Computed values

Compound & Space group & Case & Functional & Remark & Result & measured \\
\hline
CsCl-type RhIn & Pm-3m & lead replacing rhodium (Pb_Rh), substituted fraction x = 1/16 & BEEF-vdW & doubtful: it includes the strain energy of another functional's geometry & substitution energy 3.3 eV & - \\
ScZn2Ga & P4/mmm & lead replacing gallium (Pb_Ga), substituted fraction x = 1/8 & hybrid DFT (HSE06) & - & DOS within ~0.4 eV of E_F 0.417 states/eV per atom & - \\
ZnReF6 & R-3 & cadmium replacing zinc (Cd_Zn), substituted fraction x = 1/4 & hybrid DFT (HSE06) & - & calculated widest DOS gap near the Fermi level E_F 3.869 eV; calculated HOMO-LUMO energy gap ΔE_HL 3.869 eV; net magnetic moment of the simulation cell (spin only) 12 μ_B; max. atomic spin moment m_s 1.827 μ_B & - \\
TiMnIrGe & F-43m & (110) surface, film 4.2 angstroms in thickness & DFT (r2SCAN) & doubtful & max. atomic spin moment m_s 3.385 μ_B & - \\
cubic perovskite BaMoO3 & - & hafnium replacing molybdenum (Hf_Mo), substituted fraction x = 1/8 & hybrid DFT (HSE06) & - & DOS within ~0.4 eV of E_F 0.238 states/eV per atom & - \\
MnSnS4 & P2/m & 2D slab, 1 layer thick & r²SCAN+rVV10 & - & total magnetic moment per atom 0.5 μ_B/atom & - \\
KYIn2Br6 & R3 & neutral antisite yttrium on the indium sublattice (Y_In) (site 2 of 2), 30 atoms per supercell & DFT-PBEsol & - & mean outward NN displacement Δr around the defect -0.341 Å; largest atomic shift in the host crystal 0.562 Å & - \\
L12 Pt3Pb & - & - & DFT (r2SCAN) & - & mean atomic volume 17 Å^3/atom & volume 16.71 Å³/atom (diffraction) \\